Computed values

1. Sr2Sn4TeS5 (C2): DFT-LDA ΔE_f -1.12 eV per atom
2. PbHfO3 (R3c): HSE06+BSE real part of the complex refractive index at 589 nm with excitonic effects 2.556
3. Pb4SSe2Te (P4/mmm), -1% (001) biaxial strain: GGA-PBEsol V/N 28.5 Å^3/atom
4. In2GaAlP4 (I-42m): r2SCAN meta-GGA calculated lowest direct bandgap 1.832 eV
5. MgPb2I6 (C2/m), +3% [010] uniaxial strain, lateral dimensions fixed: rVV10 (remark: without LO-TO splitting) maximum zone-center phonon frequency (no LO-TO splitting) 195 cm⁻¹
6. In5N2P2As (R3m): AM05 (remark: doubtful: it includes the strain energy of another functional's geometry) ΔE_f 0.08 eV per atom
7. Pb2SnSiAs4 (I-4): GGA-PBEsol (remark: doubtful: it relaxed to a cell whose proportions differ from the given one's by over 8%) ΔE_f 0.09 eV per atom
8. Cd3HgS2Se2 (R3m), +3% biaxial strain in the (10-10) plane: r2SCAN meta-GGA V/N 27.9 Å^3/atom
9. TaWSe3Te (P3m1), applied [0001]–[1-100] shear of +1.5%: DFT-LDA density of states within about 0.2 eV of the Fermi energy 0.685 states/eV per atom, total energy per atom referenced to zero strain 0.213 meV/atom, stress in shear 0.211 GPa
10. MgHg3S2Te2 (Pm), -0.8% biaxial strain in the (001) plane: SevenNet-l3i5 (machine-learned potential) minimum optical phonon frequency ω_min at the Γ point (imaginary modes negative) 12.42 cm⁻¹
11. alpha-cristobalite GeO2, -0.5% (100) biaxial strain: r2SCAN meta-GGA static dielectric constant 5.4 [expt.: unstrained GeO2 (phase not stated): static permittivity 7.44 (in the basal plane, 298 K, infrared)]
12. B2 RuAl, -1.5% [111] uniaxial strain: r2SCAN meta-GGA V/N 13.2 Å^3/atom [expt.: unstrained RuAl (Pm-3m): volume 13.39 Å³/atom (diffraction)]
13. CoPt2NiSi2 (R3m): HSE06 hybrid DFT calculated bandgap energy 0.00 eV
14. AgAlSe2 (P3m1), +1% uniaxial strain along [1-100]: GGA-PBEsol total energy per atom referenced to zero strain 0.488 meV/atom, tension-positive uniaxial stress 0.769 GPa
15. Ga2AlAs3 (Pmm2): r2SCAN meta-GGA (remark: without LO-TO splitting) maximum zone-center phonon frequency (no LO-TO splitting) 372 cm⁻¹
16. In3Ga3N4Sb2 (P3m1): GGA-PBEsol density of states within about 0.4 eV of the Fermi energy 0.230 states/eV per atom
17. Mg2EuAs2 (P-3m1): GGA-PBEsol magnetic moment 1.40 μ_B/atom
18. Pd2AlSn3 (Pn-3m): GGA-PBEsol (remark: doubtful) density of states within about 0.4 eV of the Fermi energy 0.388 states/eV per atom, E_mix (ref. PdAl2 and PdSn2, both Fm-3m) 28.26 meV/atom
19. Sr2Cu2GeSi (P4mm): OFR2 calculated bandgap energy 0.00 eV
20. NaHS (I4/m): r2SCAN meta-GGA cell parameter a 7.305 Å, lattice parameter c 7.824 Å, theoretical density 1.784 g/cm^3, avg. NN distance r_NN 1.863 Å, smallest first-neighbour distance of hydrogen 1.353 Å, maximum distance from H to its first-shell neighbors 1.353 Å [expt.: NaHS (R-3m): density 1.79 g/cm³ (given as specific gravity)]
21. Sr2ZrFeO6 (Fm-3m): r2SCAN meta-GGA density of states within about 0.2 eV of the Fermi energy 0.152 states/eV per atom, spin polarisation of the electronic states near the Fermi level 99.96 %, largest single-site spin moment (m_max) 3.418 Bohr magnetons
22. Y3Au3Ag3AlGa2 (Imm2): HSE06 hybrid DFT (remark: doubtful: the cell and its end members may not have kept one structure) E_mix (ref. YAuAgAl and YAuAgGa, both F-43m) -4.422 meV/atom
23. Mg2CdHgTe4 (P3m1): DFT-LDA calculated bandgap energy 0.64 eV
24. MnAgZnIn (P4mm): DFT-LDA magnetic moment 0.86 μ_B/atom